Task: estimate the DFT-r2SCAN result for Ir$_4$VMg$_3$ (P4/mmm, No. 123).
Answer: distance between the nearest magnesium and iridium atoms 2.61 Å and distance between the nearest vanadium and iridium atoms 2.61 Å

Task: estimate the r2SCAN+rVV10 result for FeNiCs$_2$S$_4$ (Fddd, No. 70).
Answer: effective electron mass in the a direction 0.96 m_0 and m$_e$* along b 2.9 m_0

Task: estimate the DFT-r2SCAN result for MnMoV$_2$B$_4$ (Pmm2, No. 25).
Answer: relative change in magnetic moment per unit volumetric strain, (dM/M)/(dV/V) 2.38 and bulk modulus B 266 GPa

Task: estimate the DFT-r2SCAN result for Ni$_2$Mo (Cmcm, No. 63).
Answer: shear modulus 90.6 GPa, Young's modulus 243 GPa, Poisson's coefficient ν 0.34, mass per unit volume 9.83 g/cm³, bulk modulus B 258 GPa and universal elastic anisotropy index 0.78

Task: estimate the DFT-r2SCAN result for Ruddlesden-Popper strontium orthostannate (I4/mmm, No. 139).
Answer: B/G 1.75, longitudinal sound velocity v$_L$ 6.23 km s⁻¹, sound velocity v$_T$ (shear mode) 3.55 km s⁻¹, average sound velocity 3.95 km s⁻¹, T$_D$ 478 K and amorphous limit of the lattice thermal conductivity 1.2 W/(m K)

Q: What does DFT-r2SCAN give for gamma-antimony trioxide?
A: The Sb 5s orbital occupancy per atom is 1.5, the occupied Sb 5s band centre relative to the VBM is -5.87 eV, the Sb 5p orbital occupancy per atom is 1.6, the occupied Sb 5p band centre relative to the VBM is -3.30 eV, the O 2p orbital occupancy per atom is 5.0 and the occupied O 2p band centre relative to the VBM is -2.94 eV.

Task: estimate the DFT-r2SCAN result for Zn$_6$AuNi (C2/m, No. 12).
Answer: mean atomic volume 14.1 A^3/atom

Task: estimate the r2SCAN+U+rVV10 result for BaV2Cl6 (P-31m).
Answer: magnitude of C$_Q$(V) 0.403 MHz, highest V NQR frequency 0.086 MHz, zz component of the Cl electric-field-gradient tensor in its principal axis system -6.42 ×10²¹ V/m², η$_Q$(Cl) 0.21, magnitude of C$_Q$(Cl) 12.7 MHz and highest Cl NQR frequency 6.38 MHz

Q: What does DFT-r2SCAN give for La5YCo3 (C2/m)?
A: The mean atomic volume is 29.7 A^3/atom.

Q: What does DFT-r2SCAN give for U$_2$LiRbS$_5$ (I4/mcm, No. 140)?
A: The CBM effective mass is 9.30 m_0.

Task: estimate the DFT-HSE06 result for PtSe$_2$O$_5$ (C2/c, No. 15).
Answer: calculated lowest direct bandgap 2.40 eV, calculated energy gap including spin-orbit interaction 2.33 eV and calculated smallest direct gap including spin–orbit coupling (SOC) 2.33 eV

Task: estimate the DFT-r2SCAN result for Sn$_2$Ga$_3$AgCa$_3$ (P-62m, No. 189).
Answer: L* value 84, CIELAB red-green coordinate a* 0.00, yellowness (b*) 7 and CIELAB chroma C* 7

Task: estimate the r2SCAN+rVV10 shifted to the HSE06 gap result for Tl5BrF4 (C2/m).
Answer: calculated E$_{onset}$ − E$_g$ 0.30 eV, photon energy hν at the 10 per micron onset of direct absorption 3.43 eV, coefficient of direct absorption for 589 nm light 0.00 per μm and ideal PCE at 0.5 μm absorber thickness (direct transitions only) 6.7 %

Q: What does DFT-r2SCAN give for AlCa$_3$P$_3$ (Cmce, No. 64)?
A: The heat of formation is -1.25 eV atom⁻¹.

Task: estimate the r2SCAN+rVV10 result for Cr$_2$NiTe$_6$ (P-31m, No. 162).
Answer: bulk modulus 37 GPa

Task: estimate the DFT-r2SCAN result for Y2Si (Pnma).
Answer: Si magnetic moment -0.04 Bohr magnetons

Task: estimate the r2SCAN shifted to the HSE06 gap+SOC result for tetragonal KPo2Rb3 (P-4m2).
Answer: calculated E$_{onset}$ − E$_g$ 0.18 eV, photon energy hν at the 10 per micron onset of direct absorption 2.82 eV, coefficient of direct absorption for 589 nm light 4.6 per μm and ideal PCE at 0.5 μm absorber thickness (direct transitions only) 23.8 %

Task: estimate the DFT-r2SCAN result for Pt3Cd2Ga (R-3m).
Answer: reflectivity (450 nm) 52 %, reflectivity (550 nm) 59 %, reflectivity (633 nm) 59 % and reflectivity (650 nm) 59 %

Task: estimate the DFT-r2SCAN result for In$_8$RhSc$_2$ (P4/mmm, No. 123).
Answer: zz component of the Rh electric-field-gradient tensor in its principal axis system 1.04 ×10²¹ V/m² and η$_Q$(Rh) 0.00

Q: What does DFT-r2SCAN give for Ga$_2$PdCaGe (Imm2, No. 44)?
A: The Pd 4d orbital occupancy per atom is 9.3, the Pd 4d-band center vs. E$_F$ (occupied states) is -3.28 eV, the Ga 4s orbital occupancy per atom is 1.1, the Ga 4s-band center vs. E$_F$ (occupied states) is -7.05 eV, the Ga 4p orbital occupancy per atom is 2.4 and the Ga 4p-band center vs. E$_F$ (occupied states) is -3.52 eV.

Q: What does r2SCAN+U give for FeAcBaO$_4$ (I4mm, No. 107)?
A: The heat of formation is -2.86 eV atom⁻¹.

Task: estimate the DFT-r2SCAN result for PdYCa (I4mm, No. 107).
Answer: worst-axis resistivity scaling figure of merit ρ$_0$ × λ 15.6 ×10⁻¹⁶ Ω m²

Q: What does DFT-r2SCAN give for Zr$_4$Mg$_3$ (I4/mmm, No. 139) (remark: metallic, and in good metals electrons carry most of the heat)?
A: The B/G is 1.93, the longitudinal sound velocity v$_L$ is 4.75 km s⁻¹, the sound velocity v$_T$ (shear mode) is 2.63 km s⁻¹, the average sound velocity is 2.93 km s⁻¹, the T$_D$ is 306 K and the amorphous limit of the lattice thermal conductivity is 0.69 W/(m K).

Q: What does r2SCAN+rVV10 give for PdSb$_4$ (P2$_1$/c, No. 14)?
A: The mean atomic volume is 26.3 A^3/atom.

Task: estimate the r2SCAN+SOC result for C$_7$H$_2$ClF$_3$O$_2$ (P2$_1$/c, No. 14).
Answer: valence-band spin splitting 0.00 meV, linear-in-k valence-band spin-splitting parameter 0.00 eV Å, conduction-electron spin splitting 0.00 meV and spin-splitting parameter α of the conduction band 0.00 eV Å

Q: What does r2SCAN+U+rVV10 give for C$_{14}$H$_{26}$MnO$_{20}$S$_2$ (P-1, No. 2)?
A: The heat of formation is -0.85 eV atom⁻¹.

Task: estimate the DFT-r2SCAN result for Sc$_{14}$Cu$_{14}$O$_{37}$ (P1, No. 1).
Answer: distance between the nearest copper and oxygen atoms 1.80 Å and distance between the nearest scandium and oxygen atoms 2.04 Å

Q: What does DFT-r2SCAN give for SnGaCuNiLa (P4/nmm, No. 129)?
A: The ε$_1$ at 633 nm is -3.2 and the ε″(633 nm) is 14.

Task: estimate the DFT-r2SCAN result for HfV4Mn5 (P4/mmm).
Answer: average interband ε₂ between 800 and 2500 nm 31

Task: estimate the DFT-r2SCAN result for BaB$_2$C$_2$ (P4/mbm, No. 127).
Answer: heat of formation -0.30 eV atom⁻¹

Q: What does DFT-r2SCAN give for SrErCuS3 (Cmcm)?
A: The mean atomic volume is 21.4 A^3/atom.
Experimentally, it has a volume of 21.42 Å³/atom (298 K, diffraction).

Task: estimate the DFT-r2SCAN result for Ir$_6$Ni$_2$Mn (P-1, No. 2).
Answer: Mn 3d orbital occupancy per atom 5.6, Mn 3d-band center vs. E$_F$ (occupied states) -3.03 eV, Ni 3d orbital occupancy per atom 8.8, Ni 3d-band center vs. E$_F$ (occupied states) -2.06 eV, Ir 5d orbital occupancy per atom 7.9 and Ir 5d-band center vs. E$_F$ (occupied states) -3.83 eV